orthorhombic Ga₂Ir₃La₃ (110) (space group Cmcm), thickness t = 7.8 Å
functional: HSE
computed band gap: 0.00 eV

orthorhombic La₂Mg (001) (space group Cmcm), thickness t = 5.7 Å
functional: HSE
computed band gap: 0.00 eV

rhombohedral Hf₂N₄NbTi (112̄0) (space group R3m), thickness t = 7.8 Å
functional: r2SCAN+D3(BJ)
computed band gap: 0.00 eV

monoclinic MoSSe₃W (space group P2₁/m), sheet, 1 layer thick
functional: HSE06+D3
computed band gap: 2.17 eV

purple gold (Al₂Au), (311) slab, thickness t = 16.3 Å
functional: HSE
computed band gap: 0.00 eV
observed: bulk Al2Au (Fm-3m): band gap 0 eV (a metal, no gap)

cubic MoTiV₂ (110) (space group Fm3̄m), thickness t = 8.6 Å
functional: GGA-PBEsol
computed band gap: 0.00 eV

tetragonal Mn₃P (space group I4̄)
functional: HSE
computed band gap: 0.00 eV
observed: band gap 0 eV (a metal, no gap)

ThPtIn (space group P-62m), (10-10) surface, 19.5 Å film
functional: HSE
computed band gap: 0.00 eV